## Cu$_2$CdMnIn$_2$O$_6$ (space group Pm, No. 6)
r2SCAN+U results
max. atomic moment: 3.97 Bohr magnetons
magnetic polarization J: 0.00 T
energy advantage of parallel spin alignment over the best alternative arrangement: -48 meV per magnetic atom

## Ti$_8$MnPd$_3$In$_4$ (space group P4/mmm, No. 123)
r²SCAN results
max. atomic moment: 2.70 Bohr magnetons
magnetic polarization J: 0.00 T
magnitude of the spin polarisation of the Fermi-level density of states: 0.00 %
energy advantage of parallel spin alignment over the best alternative arrangement: -44 meV per magnetic atom

## Fe2SiO4 (space group I-42d)
r²SCAN results
max. atomic moment: 3.29 Bohr magnetons
magnetic polarization J: 0.00 T
energy advantage of parallel spin alignment over the best alternative arrangement: -11 meV per magnetic atom
experiment: Fe2SiO4 (Pnma): ordered moment = 4.4 μB (single crystal, for Fe, single-crystal neutron diffraction)

## Nb2MnC2 (space group P-3m1)
r²SCAN results
max. atomic moment: 2.80 Bohr magnetons
magnetic polarization J: 0.54 T
magnitude of the spin polarisation of the Fermi-level density of states: 9 %
energy advantage of parallel spin alignment over the best alternative arrangement: 25 meV per magnetic atom

## Al2RuO6 (space group Pnma)
r²SCAN results
remark: the magnetic order is undecided
max. atomic moment: 1.07 Bohr magnetons
magnetic polarization J: 0.25 T
magnitude of the spin polarisation of the Fermi-level density of states: 100 %
energy advantage of parallel spin alignment over the best alternative arrangement: 0.0 meV per magnetic atom

## MnAl$_3$Ge (space group Pmm2, No. 25)
r²SCAN results
max. atomic moment: 3.42 Bohr magnetons
magnetic polarization J: 0.00 T
magnitude of the spin polarisation of the Fermi-level density of states: 0.00 %
energy advantage of parallel spin alignment over the best alternative arrangement: -108 meV per magnetic atom

## Mn2TiTcO6 (space group Pc)
r2SCAN+U results
max. atomic moment: 4.11 Bohr magnetons
magnetic polarization J: 0.00 T
energy advantage of parallel spin alignment over the best alternative arrangement: -92 meV per magnetic atom

## Mn$_2$HfV$_2$O$_6$ (space group Pnma, No. 62)
r2SCAN+U results
max. atomic moment: 4.16 Bohr magnetons
magnetic polarization J: 0.00 T
energy advantage of parallel spin alignment over the best alternative arrangement: -203 meV per magnetic atom